DFT results

cubic Ni3AlC in Pm-3m by r2SCAN -> magnetic moment 0.00 μB/atom
behierite (TaBO4) by PBEsol -> volume 8.8 Å³/atom [experiment: volume 8.82 Å³/atom (diffraction)]
hexagonal Zr5Si3C in P63/mcm by PBE -> formation energy -0.88 eV/atom
tetragonal LaZrSn in I4/mmm by r2SCAN -> magnetic moment 0.61 μB/atom
tetragonal NiBe2B2 in I4/mmm by r2SCAN -> shear modulus 92 GPa, Young's modulus 235 GPa
tetragonal CsNaS in P4/nmm by r²SCAN+rVV10 -> shear modulus 13 GPa, Young's modulus 32 GPa
monoclinic YMnCu in C2/m by r2SCAN -> volume 19.5 Å³/atom
orthorhombic CaCoO3 in Fdd2 by r2SCAN -> volume 11.7 Å³/atom
monoclinic CrVF5 in C2/c by PBE+U -> formation energy -3.07 eV/atom
triclinic As3PTeS4 in P-1 by r²SCAN+D4 -> energy above competing phases 76 meV/atom
cubic TiN in Pm-3m by r2SCAN -> formation energy -0.84 eV/atom [experiment: TiN (NaCl type, Fm-3m): formation enthalpy -336 kJ/mol (298 K)]
tetragonal Ti2MoTe2 in I4/mmm by r²SCAN+rVV10 -> volume 21.2 Å³/atom